Formula, Space group, Case, measured, Theory, Remark, Result
pyrochlore Lu2Zr2O7, -, -, -, PBEsol, -, atomic volume 12.6 Å³/atom
orthorhombic ordered Zr0.25Ti1.75N, "Amm2, No. 38", "uniaxial ε_[001] = -3%, ε⊥ = 0", -, PBE, -, minimum optical phonon frequency ω_min at the Γ point (imaginary modes negative) 68.60 cm^-1
tetragonal BaAl2HfO6, "P4/mmm, No. 123", -, -, PBEsol, -, directional harmonic mean hole mass ⟨1/mh*⟩⁻¹ 1.952 m0
WMoO6, P4/mmm, at 7.5 GPa, -, optB88-vdW, -, atomic volume 13.6 Å³/atom
rhombohedral CsAuF2, "R-3m, No. 166", -, -, SevenNet-0 (machine-learned potential), -, E_form -1.38 eV atom⁻¹
HfNi4Sn, F-43m, -, -, r2SCAN, -, electronic density of states near the Fermi level (within about 0.2 eV) 0.809 states/eV per atom
ScB2N3, Fmm2, on the lattice of AlB2N3, -, r²SCAN+rVV10, -, calculated min. direct gap 2.339 eV
orthorhombic TiCu, "Amm2, No. 38", -, -, PBEsol, -, electronic density of states near the Fermi level (within about 0.2 eV) 1.035 states/eV per atom
rhombohedral CdZnSn2O6, "R3, No. 146", -0.8% (0001) biaxial strain, -, PET-OMAD-S (machine-learned potential), -, total energy per atom referenced to zero strain 1.533 meV atom⁻¹; mean biaxial stress (tension positive) -2.536 GPa
trigonal Ag9InAuBi, "P3m1, No. 156", -, -, PBE, -, E_form 0.00 eV atom⁻¹
rocksalt TaC, "Fm-3m, No. 225", -, "Debye temperature = 459 K (NaCl type, 298 K, diffraction, X-ray Debye-Waller factors)", PET-OMAD-S (machine-learned potential), -, aggregate compressional wave velocity VP 5.934 km s⁻¹; shear sound speed (polycrystalline) 3.267 km s⁻¹; θD from elastic constants 488.4 K
rhombohedral MgCdHfGeO6, "R3, No. 146", -, -, PBEsol, -, calculated min. direct gap 3.006 eV
orthorhombic GeHfO4, "Cmmm, No. 65", -, GeHfO4 (I41/a): bulk modulus = 242 GPa (high-pressure angle-dispersive powder X-ray diffraction), PBEsol, -, B0 228 GPa
Mg2SnSe6O, -, sheet, -, r²SCAN+D3(BJ), doubtful, VBM depth below vacuum 6.36 eV
rhombohedral KRbCd2O3, "R-3m, No. 166", pressure: 1 GPa, -, PBE, -, atomic volume 27.1 Å³/atom
trigonal GeTa4C4Sn, "P3m1, No. 156", sheared by +1.12% between the [11-20] and [1-100] axes, -, PBEsol, -, mean nearest-neighbour distance 2.135 Å; shortest Ge–neighbor distance in the first coordination shell 2.664 Å; longest Ge bond length in the first coordination shell 2.758 Å